Calculated properties

[r2SCAN meta-GGA] MgZnO2 [P-3m1], -2.4% uniaxial strain along [11-20]: volume per atom = 9.4 Å³/atom
[SevenNet-l3i5 (machine-learned potential)] O₃SrTi [No. 160]: volume per atom = 12.4 Å³/atom; vs expt.: O3SrTi (Pm-3m): volume 11.85 Å³/atom (diffraction)
[vdW-DF-cx] InGa2AlSe4 [P3m1]: volume per atom = 25.7 Å³/atom
[GGA-PBEsol] HfLaN₂ [No. 123]: volume per atom = 14.6 Å³/atom
[GGA-PBE] YZn5 [P6/mmm]: volume per atom = 17.1 Å³/atom; vs expt.: volume 17.00 Å³/atom (diffraction)
[GFN1-xTB (tight binding)] zinc-blende AsGa, -1.5% biaxial strain in the (001) plane: volume per atom = 23.7 Å³/atom; vs expt.: unstrained AsGa (F-43m): volume 22.59 Å³/atom (diffraction)
[PET-MAD-S 1.6 (machine-learned potential)] Bi₂GaTl [No. 123], at 1.5 GPa: volume per atom = 28.3 Å³/atom
[r2SCAN meta-GGA] cubic GeTe [Fm-3m]: volume per atom = 26.6 Å³/atom; vs expt.: volume 26.81 Å³/atom (diffraction)
[PET-OMAD-S (machine-learned potential)] BIr₃Li₃Zr₂ [No. 160], -0.75% uniaxial strain along [0001]: volume per atom = 13.7 Å³/atom
[revPBE] ordered Cs₀.₅K₀.₅F [No. 166]: volume per atom = 24.7 Å³/atom
[r2SCAN meta-GGA] W3MoO12 [I4mm], at 6 GPa: volume per atom = 13.6 Å³/atom
[PET-OMat-S (machine-learned potential)] Ag₂AlCo [No. 166]: volume per atom = 15.6 Å³/atom
[DFT-LDA] ordered Ti₀.₅Zr₀.₅O₂ [No. 65]: volume per atom = 11.2 Å³/atom
[GGA-PBE] KNbO₃ [No. 221], +1% biaxial strain in the (001) plane: volume per atom = 13.3 Å³/atom; vs expt.: unstrained KNbO3 (P4mm): volume 12.98 Å³/atom (diffraction)
[PET-MAD-S 1.6 (machine-learned potential)] BaGe₆N₈ [No. 44]: volume per atom = 13.8 Å³/atom
[PET-OMat-S (machine-learned potential)] InN₆Sc₂Y₃ [No. 8], -2.25% biaxial strain in the (010) plane: volume per atom = 13.0 Å³/atom